Simulation summary

When RbLiZrF6 [P312] is calculated with DFT-PBEsol, the calculated band gap E$_{g}$ is 7.21 eV. When CdIrNiPb [F-43m] is calculated with r²SCAN-L, the calculated band gap E$_{g}$ is 0.00 eV. When NbNiTa [Cmmm, No. 65] is calculated with hybrid DFT (HSE06), the calculated band gap E$_{g}$ is 0.00 eV. We ran hybrid DFT (HSE06) on W3Ti [Ama2] and found that its calculated band gap E$_{g}$ is 0.00 eV. We ran AK13 on ZnSiN2 [I-42d] (+0.5% biaxial strain in the (001) plane) and found that its calculated band gap E$_{g}$ is 3.93 eV. When CaI$_{3}$K [R-3, No. 148] is calculated with RS-DDH+SOC, the calculated band gap E$_{g}$ is 6.03 eV. We ran DFT (r2SCAN) on C$_{2}$Cs$_{2}$MgO$_{6}$ [R-3m, No. 166] and found that its calculated band gap E$_{g}$ is 4.46 eV. When GeO$_{4}$Ti [I-4m2, No. 119] (-1.2% biaxial strain parallel to (110)) is calculated with hybrid DFT (HSE06), the calculated band gap E$_{g}$ is 4.11 eV. When Na2YBiO4 [P2/m] (at 7.5 GPa) is calculated with DFT (r2SCAN), the calculated band gap E$_{g}$ is 2.70 eV. When GaIn4N5 [Imm2] is calculated with GW (G0W0@r²SCAN), the calculated band gap E$_{g}$ is 0.36 eV. When Ga0.2In0.8N (alloy, P63mc) is measured, the band gap is 0.98 eV (film, 10 K, photoluminescence). When In$_{2}$SbSn [R3m, No. 160] is calculated with hybrid DFT (HSE06), the calculated band gap E$_{g}$ is 0.00 eV. We ran DFT (LDA) on KNbO2 [R3m] and found that its calculated band gap E$_{g}$ is 1.43 eV. When B$_{4}$BiPSb$_{2}$ [R3m, No. 160] is calculated with DFT (LDA), the calculated band gap E$_{g}$ is 0.17 eV. We ran hybrid DFT (HSE06) on AgGaPd$_{2}$ [P4/mmm, No. 123] and found that its calculated band gap E$_{g}$ is 0.00 eV. We ran DD-r²SCANH on N$_{2}$Sr$_{2}$Zn [C2/m, No. 12] and found that its calculated band gap E$_{g}$ is 1.44 eV. When NiO [R-3m] (-2.25% uniaxial strain along [11-20]) is calculated with DD-PBE0, the calculated band gap E$_{g}$ is 1.60 eV. When unstrained NiO (R-3m) is measured, the band gap is 3.5 eV (4 K, optical reflectivity). When ordered PbSe$_{0.8}$Te$_{0.2}$ [R-3m, No. 166] is calculated with DFT (LDA), the calculated band gap E$_{g}$ is 0.45 eV. When La3ZnSn2 [P4/mmm] is calculated with PBEsol+SOC, the calculated band gap E$_{g}$ is 0.00 eV. When Al2B5N6P [R3m] (+1.5% biaxial strain in the (0001) plane) is calculated with DFT (LDA), the calculated band gap E$_{g}$ is 0.00 eV. We ran WC on Ga$_{4}$N$_{6}$ScY [P3m1, No. 156] and found that its calculated band gap E$_{g}$ is 1.87 eV. We ran r²SCAN+SOC on Au$_{2}$CaMg [P4/mmm, No. 123] (shear strain of +2.4% between the [100] and [001] directions) and found that its calculated band gap E$_{g}$ is 0.00 eV. We ran hybrid DFT (HSE06) on LaAuSn [P63mc] (-1% biaxial strain in the (0001) plane) and found that its calculated band gap E$_{g}$ is 0.00 eV. When CuNbRu$_{2}$Ta$_{2}$ [P4mm, No. 99] is calculated with optB88-vdW, the calculated band gap E$_{g}$ is 0.00 eV. We ran hybrid DFT (HSE06) on In$_{2}$MgS$_{3}$Se [P1, No. 1] (under uniaxial strain of +3.6% in the [100] direction, other dimensions fixed) and found that its calculated band gap E$_{g}$ is 2.70 eV.